Simulation summary

lithium peroxide in P-62m, No. 189, uniaxial strain ∥ [1-100]: +1% | PBEsol | cell volume per atom 8.1 A^3/atom; vs lab value: unstrained LiO (P63/mmc): volume 8.37 Å³/atom (diffraction)
Zn4SSeTe2 in Cm, +1.5% uniaxial strain along [010] | LDA | cell volume per atom 23.9 A^3/atom
YMn2Sn2 in I4/mmm | PET-OMat-S (machine-learned potential) (remark: not the ground state) | cell volume per atom 21.2 A^3/atom
TiCdCu2S2Se2 in Fmm2, No. 42 | PBEsol | cell volume per atom 21.0 A^3/atom
Cs2YbCl4 in I4/mmm | PBEsol | cell volume per atom 34.4 A^3/atom
PtBa3O4 in I4/mmm, No. 139 | r2SCAN+SOC | cell volume per atom 18.2 A^3/atom
Zr3HfO in Pm-3m, No. 221 | LDA | cell volume per atom 17.5 A^3/atom
Zr3NbC4 in Pmmm, No. 47 | r²SCAN | cell volume per atom 12.6 A^3/atom
Cu2LuLaO2Se2 in P4mm, No. 99, -1% isotropic strain within the (100) plane | r2SCAN+D4 | cell volume per atom 16.5 A^3/atom
CaGaH5 in P21 | BLYP+D3(BJ) | cell volume per atom 10.1 A^3/atom
AuLaO2 in R-3m, No. 166 | r²SCAN | cell volume per atom 19.4 A^3/atom
Ag2In3Al3 in R32 | PET-OMAD-S (machine-learned potential) | cell volume per atom 20.0 A^3/atom
TiGeTe4 in P2_12_12, No. 18 | r²SCAN | cell volume per atom 28.7 A^3/atom
ZrMnCu2O4 in Amm2, No. 38 | PBEsol | cell volume per atom 12.5 A^3/atom
ZnAu2Ti in Fm-3m, No. 225 | revTPSS | cell volume per atom 15.8 A^3/atom
SnWO4 in Cmmm, No. 65 | r²SCAN | cell volume per atom 11.8 A^3/atom; vs lab value: SnWO4 (Pnna): volume 13.65 Å³/atom (diffraction)
LiAg3I4 in I-42m, +2% biaxial strain in the (001) plane | GFN1-xTB (tight binding) | cell volume per atom 34.8 A^3/atom
Ga3BN2P2 in P3m1 | TM | cell volume per atom 13.5 A^3/atom
GaAl2Cd3Sb3Te3 in Cm, No. 8 | r²SCAN | cell volume per atom 32.0 A^3/atom
B-tantala | PET-OMAD-S (machine-learned potential) | cell volume per atom 12.0 A^3/atom; vs lab value: Ta2O5 (Pmmm): volume 12.73 Å³/atom (diffraction)
ZnCdTl2F6 in Fm-3m, No. 225 | r²SCAN | cell volume per atom 15.4 A^3/atom
chalcopyrite zinc silicon arsenide in I-42d, No. 122 | LDA | cell volume per atom 20.9 A^3/atom
VNICl3 in P-1 | HSE06+D3(BJ) | cell volume per atom 25.1 A^3/atom
half-Heusler CoTiAs | SCAN | cell volume per atom 14.2 A^3/atom